Simulation summary

VTiTaC3 (I4mm), +1.6% biaxial strain in the (001) plane, other dimensions held / PBEsol / density of states within about 0.2 eV of the Fermi energy: 0.449 states/eV per atom / energy relative to the unstrained structure: 11.97 meV/atom / average in-plane stress (σ$_{xx}$ + σ$_{yy}$)/2 (tensile > 0): 11.59 GPa
Ru$_{3}$Ni (Pmmm, #47) / PBEsol / density of states within about 0.2 eV of the Fermi energy: 1.207 states/eV per atom / Fermi-surface average of v$_{F}$: 3.789 10⁵ m/s
C54 TiSi$_{2}$, at p = 4.5 GPa / r²SCAN / density of states within about 0.2 eV of the Fermi energy: 0.334 states/eV per atom / melting point: 1963 K [expt.: TiSi2 (Fddd) at ambient pressure: melting point 1540 °C (approximate)]
rock-salt ScSe, +2.4% strain applied along the [111] axis / PBE / density of states within about 0.2 eV of the Fermi energy: 0.642 states/eV per atom / Fermi-surface average of v$_{F}$: 6.148 10⁵ m/s / energy relative to the unstrained structure: 2.283 meV/atom / stress along the uniaxial loading direction (positive for tension): 1.473 GPa
CaZn$_{2}$Cu$_{3}$ (Cmmm, #65), -1.5% strain applied along the [100] axis / SCAN (remark: doubtful: the k-mesh, or the interpolation on it, may be too coarse) / density of states within about 0.2 eV of the Fermi energy: 0.444 states/eV per atom
211 MAX phase Zr$_{2}$AlC / PBE / density of states within about 0.2 eV of the Fermi energy: 0.330 states/eV per atom
NbPI (P$\bar{6}$m2, #187), at p = 0.5 GPa / rev-vdW-DF2 / density of states within about 0.2 eV of the Fermi energy: 0.914 states/eV per atom
Fe$_{2}$AlB$_{2}$ MAB phase, under biaxial strain of +1.6% in the (001) plane / revPBE / density of states within about 0.2 eV of the Fermi energy: 0.420 states/eV per atom / spin polarization near E$_{F}$: -10.27 % / largest local magnetic moment (spin contribution): 1.297 μB [expt.: unstrained Fe2AlB2 (Cmmm): ordered moment 1.3 μB (for Fe, 8 K, neutron powder diffraction)]
MgGePBi (R3m, #160), +1.6% strain along [1$\bar{1}$00], no Poisson relaxation / PBE+D3(BJ) (remark: doubtful) / density of states within about 0.2 eV of the Fermi energy: 0.248 states/eV per atom
Bi$_{2}$Pd (I4/mmm, #139), under biaxial strain of +2.4% in the (001) plane / r²SCAN+rVV10 / density of states within about 0.2 eV of the Fermi energy: 0.388 states/eV per atom / Fermi-surface average of v$_{F}$: 8.721 10⁵ m/s / energy relative to the unstrained structure: 8.500 meV/atom / average in-plane stress (σ$_{xx}$ + σ$_{yy}$)/2 (tensile > 0): 2.366 GPa
CoNi$_{2}$Cu (C2/m, #12), under biaxial strain of -2% in the (001) plane / PBEsol / density of states within about 0.2 eV of the Fermi energy: 1.053 states/eV per atom / Fermi-surface average of v$_{F}$: 2.594 10⁵ m/s / spin polarization near E$_{F}$: -67.42 % / largest local magnetic moment (spin contribution): 1.646 μB / energy relative to the unstrained structure: 9.651 meV/atom / average in-plane stress (σ$_{xx}$ + σ$_{yy}$)/2 (tensile > 0): -7.382 GPa
ZrSnTe$_{4}$ (P3m1, #156) / rev-vdW-DF2 / density of states within about 0.2 eV of the Fermi energy: 0.425 states/eV per atom